First-principles data

r2SCAN meta-GGA gives Mn2Co3Sn (P-3m1) (on the lattice of Mn2Co3Ge) a mean nearest-neighbor separation of 2.402 Å and an average distance from the Sn site to its 8 nearest neighbors of 2.485 Å.

SevenNet-l3i5 (machine-learned potential) gives IrRu6 (R-3m) an elastic stiffness c44 of 87.44 GPa, a ν_VRH of 0.361, a longitudinal wave velocity of the polycrystalline aggregate of 5.895 km s⁻¹, a speed of sound (shear waves, polycrystal) of 2.746 km s⁻¹ and a Debye temperature Θ_D from the average sound velocity of 381.8 K.

HSE06 hybrid DFT gives double perovskite Sr₂CrSbO₆ (C2/m) (moments aligned ↑↑↓) a magnetic moment per atom of 0.10 μB/atom.

DFT (PBEsol) predicts that calcium niobium tin germanide (Ca₂Nb₂SnGe) (Cmcm) (-1% uniaxial deformation along [010]) has a density of states within about 0.4 eV of the Fermi energy of 0.634 states/eV per atom, a strain-induced change in total energy of 0.619 meV/atom and a tension-positive uniaxial stress of -0.897 GPa.

HISS predicts that Cu3Ta13 (Amm2) (on the lattice of Cu3Mo13) has a density of states within about 0.4 eV of the Fermi energy of 0.600 states/eV per atom.

SevenNet-0+D3(BJ) (machine-learned potential) predicts that AgZn₂GaS₂Se₂ (Cm) (remark: without LO-TO splitting) has a highest optical phonon frequency at Γ of 339 cm⁻¹.

PBEsol+SOC gives Ca₂CoZnO₂S₂ (P3m1) a magnetic moment per atom of 0.37 μB/atom.

DFT (PBEsol) predicts that the Cs-Rb-Cu-Sn compound CsRb₃Cu₂Sn₂ (Pm) has an average distance from the Cu site to its 2 nearest neighbors of 2.490 Å.

PET-OMat-S (machine-learned potential) gives ilmenite-type ZnTiO3 (R-3) (+0.5% uniaxial strain along [0001]) a strain-induced change in total energy of 0.157 meV/atom and a tension-positive uniaxial stress of 0.912 GPa.

SevenNet-0 (machine-learned potential) predicts that Pb₃TeSeI₂ (Cm) has a formation energy of -0.64 eV/atom.

r2SCAN meta-GGA predicts that α-Bi (-0.75% uniaxial deformation along [112̄0]) has a lattice constant a of 4.535 Å, a c-axis length of 12.41 Å, a crystallographic density D_x of 9.470 g/cm3, a mean nearest-neighbor separation of 3.067 Å, a smallest first-neighbour distance of bismuth of 3.067 Å and a maximum first-shell Bi–neighbour separation r_max of 3.632 Å. In the lab, unstrained Bi (A7, R-3m) shows a density of 9.8 g/cm³ (293 K). In the lab, unstrained Bi (rhombohedral layered (hexagonal setting), R-3m) shows a = 4.546, c = 11.862 Å (single crystal, 300 K, X-ray diffraction).

r2SCAN+D3(BJ) predicts that platinum palladium selenide (Pt₂PdSe₆) (P3̄1m) (applied [112̄0]–[11̄00] shear of +2.25%) has a calculated E_g of 0.00 eV.

GW (G0W0@HSE06) predicts that C15H26O3S (P1) (at 1 GPa) (remark: doubtful: the cell may not be fully relaxed) has a calculated direct gap E_g,dir of 7.500 eV.

SCAN+rVV10 predicts that Co2GaGe (Fm-3m) (+1.5% uniaxial strain along [111]) has a magnetic moment per atom of 0.37 μB/atom.

PET-OMat-S (machine-learned potential) gives La₂Ir₄GeSi₃ (P4̄m2) (remark: without LO-TO splitting) a highest optical phonon frequency at Γ of 411 cm⁻¹.

PET-OMat-S (machine-learned potential) predicts that the Mg-Pd-Au compound Mg₄PdAu₂ (R3̄m) has a bulk modulus B_0 of 68 GPa.

r2SCAN meta-GGA predicts that HfTa2NbC3 (R3m) has a crystallographic density D_x of 12.44 g/cm3, a mean nearest-neighbor separation of 2.216 Å, a lattice constant a of 3.156 Å, a c-axis length of 31.07 Å and an average distance from the Nb site to its 3 nearest neighbors of 2.162 Å.

r2SCAN meta-GGA gives titanium nickel sulfide (Ti₃NiS₆) (R3̄) (-1.5% uniaxial deformation along [11̄00]) a V/N of 16.8 Å³ per atom. When unstrained Ti3NiS6 (R-3) is measured, the volume is 16.95 Å³/atom (diffraction).

DFT (PBEsol) gives manganese cobalt boride (MnCoB₂) (Pmc2₁) (pressurized to 6 GPa) a V/N of 7.7 Å³ per atom.

r2SCAN meta-GGA predicts that BeCd₃SeTe₃ (Amm2) (remark: without LO-TO splitting) has a highest optical phonon frequency at Γ of 431 cm⁻¹.

vdW-DF predicts that LaSeO (Cmce) has a V/N of 22.4 Å³ per atom.

BEEF-vdW gives the Pd-Cu compound PdCu₄ (Immm) a density of states within about 0.2 eV of the Fermi energy of 0.314 states/eV per atom.

DFT (PBEsol) gives the Pt-Pd-Ni compound PtPd₂Ni₄ (R3m) (ferromagnetic (112̄0) planes stacked antiferromagnetically) a crystallographic density D_x of 12.23 g/cm3 and a mean nearest-neighbor separation of 2.535 Å.

SevenNet-0 (machine-learned potential) predicts that the Cr-Pt compound CrPt₂ (Immm) (remark: not the ground state; doubtful: it relaxed to a cell whose proportions differ from the given one's by over 8%; without LO-TO splitting) has a highest optical phonon frequency at Γ of 191 cm⁻¹.

DFT (PBEsol) predicts that iron boride (Fe₃B) (Pnma) (ε_biax = +2% in the (010) plane) has a magnetic moment per atom of 1.37 μB/atom.

r2SCAN+rVV10 predicts that La₂Lu₂SiGeO (I4mm) has a V/N of 22.9 Å³ per atom.

r2SCAN+D3(BJ) predicts that Hf₃SnS₅Se₃ (P3m1) has a calculated direct gap E_g,dir of 1.313 eV.

mBEEF gives wolframite-type InTaO₄ (ε_biax = +2% in the (010) plane) (remark: doubtful) a hole conductivity effective mass (directional harmonic mean) of 4.205 m_e.

MS1 predicts that InGa2BN4 (P-4m2) has a V/N of 10.8 Å³ per atom.

rev-vdW-DF2 gives gamma-SeO₂ (applied [001]–[100] shear of +5.4%) an average electron effective mass of 0.89 m_e.

HSE12s gives magnesium lanthanum chromium oxide (MgLa₂CrO₆) (R3̄) (ε_biax = +1.6% in the (0001) plane) a max. atomic spin moment m_s of 2.014 Bohr magnetons.

mTASK predicts that C₁₈H₁₄N₂S₄ (P2₁/c) (ε_biax = +1% in the (100) plane) (remark: doubtful) has an average electron effective mass of 3.96 m_e.